DFT results

At the PET-OMat-S (machine-learned potential) level, Pb replacing In in Ca₅In (space group P4/mmm) (on 1 of 4 sublattice sites) shows a substitutional energy of -0.08 eV.
At the r2SCAN meta-GGA level, a neutral Fe-on-vanadium antisite defect in V₂FePt₆ (space group P6̄2m) (27-site supercell, all Δμ = 0 relative to the elemental phases) (remark: not the ground state; doubtful: it includes the strain energy of another functional's geometry) shows a formation enthalpy of 0.62 eV.
According to r2SCAN meta-GGA, Ni replacing Ir (site 2 of 3) in MgLa₂Ir₄Si₃ (space group C222) (on 1 of 12 sublattice sites) has an a-axis length of 5.903 angstrom, a b lattice parameter of 5.875 angstrom, a c-axis lattice parameter of 10.36 angstrom, an average distance from the dopant site to its 4 nearest neighbors of 2.395 angstrom and a volume change per atom of -0.482 %.
At the HSE06 hybrid DFT level, a (100) slab of LaPdGe₂Si (space group I4mm) (11.1 Å thick film) shows a calculated electronic band gap of 0.00 eV.
According to HSE06 hybrid DFT, the (010) surface of Hg3SSe2 (space group Cc) (19.3 Å film) (remark: doubtful: it includes the strain energy of another functional's geometry) has a γ_surf of 0.15 J/m2.
At the DFT (PBEsol) level, a neutral Ni-on-Mg antisite defect in Mg₄RhNi (space group I422) (24-site supercell, all Δμ = 0 relative to the elemental phases) shows a formation enthalpy of 1.12 eV.
At the vdW-DF-C09 level, a (110) slab of AgCu (space group P4/mmm) (6.1 Å thick film) shows a WF of 4.48 eV.
According to HSE06 hybrid DFT, the neutral Pd vacancy (next to 10 Cu and 2 Pd) in Pd₃Cu₅ (space group Cmmm) (periodic cell with 32 atoms) has a density of states within about 0.4 eV of the Fermi energy of 0.232 states/eV per atom.
According to OFR2, a neutral Ca-on-Rh antisite defect in Ca₂RhIn₃ (space group R3̄m) (periodic cell with 24 atoms) has a density of states within about 0.4 eV of the Fermi energy of 0.503 states/eV per atom.
According to r2SCAN meta-GGA, a (110)-oriented slab of ordered In₀.₅Ga₀.₅As (~8 Å thick, outermost As replaced by Sb) has a valence band maximum below the vacuum level of 4.62 eV.
At the r²SCANh level, Au replacing Nb in monoclinic GdNbO₄ (on 1 of 4 sublattice sites) shows a calculated maximum gap around the Fermi energy of 2.696 eV, a calculated HOMO-LUMO energy gap ΔE_HL of 2.696 eV, a total spin magnetic moment of the cell of 28 μB and a largest atomic spin magnetic moment of 6.940 μB. In experiments on undoped GdNbO4 (monoclinic fergusonite, C2/c), the band gap is 4.93 eV (powder, UV-vis diffuse reflectance).
According to r2SCAN meta-GGA, a neutral Sc-on-Al antisite defect (next to 2 Al, 4 Fe and 6 Sc) in ScFeAl (space group Amm2) (periodic cell with 36 atoms) has a density of states within about 0.4 eV of the Fermi energy of 0.672 states/eV per atom, a spin polarization around the Fermi energy of -27.86 %, a total spin magnetic moment of the cell of 19.43 μB and a largest atomic spin magnetic moment of 2.529 μB.